Simulation summary

rhombohedral Sn$_{4}$As$_{3}$ (R-3m) by rev-vdW-DF2 -> formation energy -0.10 eV per atom
CrB-type HfPt by PBE+D3 -> formation energy -1.09 eV per atom [measured: formation enthalpy -226 kJ/mol, or -1.171 eV/atom (experimental value quoted from Gachon et al.)]
tetragonal zinc indium telluride (ZnIn$_{2}$Te$_{4}$) (I-4) by optB86b-vdW -> formation energy -0.33 eV per atom
orthorhombic Tm$_{2}$ZnS$_{4}$ (Pnma) by revPBE+D3 -> formation energy -1.77 eV per atom
orthorhombic ytterbium(II) chloride (YbCl$_{2}$) (Pbca) by DFT (LDA) -> formation energy -2.50 eV per atom [measured: formation enthalpy -191.1 kcal/mol (298 K)]
B1 ytterbium telluride by rev-vdW-DF2 -> formation energy -1.55 eV per atom
CsCl-type PdIn by RPBE -> formation energy -0.47 eV per atom [measured: formation enthalpy -122.8 kJ/mol (powder, 320 K, liquid-tin solution calorimetry)]
ferruccite (NaBF4) (Cmcm) by BEEF-vdW -> formation energy -3.04 eV per atom [measured: formation enthalpy -1844 kJ/mol (298.15 K, National Bureau of Standards critical evaluation of thermochemical measurements)]
cubic PdGa (P2$_{1}$3) by DFT-PBEsol -> formation energy -0.70 eV per atom [measured: formation enthalpy -143.2 kJ/mol, or -0.7421 eV/atom (powder, direct synthesis calorimetry)]
C15 Laves phase CeIr$_{2}$ by vdW-DF-cx -> formation energy -0.74 eV per atom
gamma'-molybdenum monocarbide by rVV10 -> formation energy 0.17 eV per atom [measured: MoC (phase not stated): formation enthalpy -8.368 kJ/mol (298 K)]
titanium nitride (TiN) by revTPSS -> formation energy -1.84 eV per atom [measured: formation enthalpy -1.749 eV/atom (osbornite, 298 K)]
beta-K2SO4-type barium orthosilicate by DFT-PBE -> formation energy -2.98 eV per atom [measured: formation enthalpy -3.401 eV/atom (298 K, calorimetry)]
monoclinic arsenic telluride by DFT-PBEsol -> formation energy -0.01 eV per atom [measured: formation enthalpy -37.7 kJ/mol (monoclinic, 298.15 K)]
C14 HfAl$_{2}$ (P6$_{3}$/mmc) by HSE06+D3 -> formation energy -0.54 eV per atom
Ca3Ga3TaSi2O14 (P321) by DFT (LDA) -> formation energy -2.99 eV per atom